Formula, Space group, System, observed, Functional, Remark, Result
MnNiP, P-62m, -0.8% biaxial strain in the (0001) plane, -, PBE+rVV10L, -, net moment 0.78 μB per atom
magnesium telluride (MgTe), P6_3mc, -, -, WC, -, volume 34.0 Å³ per atom
BaTiO2S, Pm, "-2.4% uniaxial strain along [010], other dimensions held", -, PBEsol, -, calculated band gap 1.67 eV
2H-aluminium nitride, -, -, "band gap 6.2 eV (adamantine, 300 K)", WC, -, calculated smallest direct gap 3.952 eV
wurtzite HgSe, P63mc, -, HgSe (F-43m): volume 28.07 Å³/atom (diffraction), PBEsol, -, volume 29.1 Å³ per atom
TaCdSe2, P-6m2, -, -, rev-vdW-DF2, -, volume 23.7 Å³ per atom
Y2Ga2AlInN6, P1, (001) in-plane biaxial strain of +1.6%, -, PET-MAD-S 1.6+D3(BJ) (machine-learned potential), -, volume 13.8 Å³ per atom
Ga2B2PSb3, R3m, -, -, LAK, -, density of states within about 0.2 eV of the Fermi level 0.051 states/eV per atom
NaLaMoO5, P4/nmm, at 3 GPa, -, PET-OMat-S (machine-learned potential), -, volume 15.0 Å³ per atom
TiIr3Si3Ge, Pm, -, -, SevenNet-0 (machine-learned potential), doubtful: it relaxed to a cell whose proportions differ from the given one's by over 8%; without LO-TO splitting, top optical phonon 388 cm⁻¹
CaCd2As2, P-3m1, "-1.5% biaxial strain in the (0001) plane, other dimensions held", -, PBE, -, mean distance to the nearest neighbour 2.776 Å; shortest distance from As to its first shell of neighbours 2.710 Å; longest distance from As to its first shell of neighbours 3.044 Å
post-perovskite calcium iridate, -, (001) in-plane biaxial strain of +1%, "unstrained CaIrO3 (Cmcm): saturation moment per atom 0.008 μB (polycrystal, 5 K, SQUID magnetometry)", PBE, -, net moment 0.15 μB per atom